First-principles data

We ran DFT-r2SCAN on ZnCd₃Ge₄O₁₂ (space group R3, rhombohedral) and found that its energy of formation is -1.66 eV per atom.
We ran the Bethe-Salpeter equation (on r²SCAN's bands) on AlPS₄ (space group I222, orthorhombic) and found that its height of the lowest singlet exciton above the lowest triplet is 314.9 meV and its binding energy of the lowest singlet exciton by the Bethe-Salpeter equation is 1.003 eV.
When D022 NbPd3 (space group I4/mmm) is calculated with r²SCAN+rVV10, the mean absorption of a small sphere in water from 700 to 1350 nm is 2.9 μm² per μm³ and the mean absorption of a small sphere in water from 400 to 700 nm is 5.9 μm² per μm³.
We ran DFT-r2SCAN on WTaSi (space group P6̄2m, hexagonal) and found that its volume is 15.3 Å³ per atom.
When Ga₅Sr₅Si₃H₂ (space group R3m, rhombohedral) is calculated with DFT-r2SCAN, the volume is 22.9 Å³ per atom.
When layered TiLiO₂ is calculated with DFT-r2SCAN, the density is 3.95 g/cm³, the cohesive energy is 5.82 eV/atom and the states at Fermi level is 0.269 per eV per atom. Measurements on TiLiO2 (Fm-3m) find a density of 3.8 g/cm³ (powder, cubic, disordered Li and Ti).
We ran r²SCAN+rVV10 on orthorhombic SiP₂ (space group Pnma, orthorhombic) (remark: without LO-TO splitting) and found that its top optical phonon is 544 cm⁻¹. When SiP2 (Pa-3) is measured, the highest zone-centre phonon is 485 cm⁻¹ (Raman scattering).
When half-Heusler SnPtHf is calculated with DFT-r2SCAN, the density is 12.80 g/cm³, the energy above competing phases is -231 meV/atom and the cohesive energy is 6.19 eV/atom.
When CuLuS₂ (space group P3m1, trigonal) is calculated with DFT-r2SCAN, the net moment is 0.00 μB per atom.
We ran DFT-r2SCAN on TiNb10Cu (space group P4mm) and found that its energy of formation is 0.01 eV per atom.
When Hg₂BaO₂ (space group Cmcm, orthorhombic) is calculated with r²SCAN+rVV10, the energy of formation is -1.38 eV per atom.
We ran DFT-r2SCAN on Ta₃KO₅F₆ (space group P6̄2m, hexagonal) and found that its volume is 15.7 Å³ per atom.
When PtBa₂Te (space group R3̄m, rhombohedral) is calculated with r²SCAN, of the electrons alone, at long wavelengths, the birefringence is 0.140 and the refractive index is 2.725.
We ran DFT-r2SCAN on Mn₂SeS (space group P4/nmm, tetragonal) and found that its largest atomic moment is 4.30 μB, its magnetisation is 0.00 T and its lead of parallel spins over the best other order is -102 meV per magnetic atom.
We ran DFT-r2SCAN on Co₂SmP₂ (space group I4/mmm, tetragonal) and found that its density is 7.69 g/cm³, its energy above competing phases is -16 meV/atom and its states at Fermi level is 0.33 per eV per atom.
When Al₄Ga (space group Cmcm, orthorhombic) is calculated with PBEsol, Reuss's bound at 300 K, the Reuss bulk modulus at 300 K by PBEsol is 69 GPa.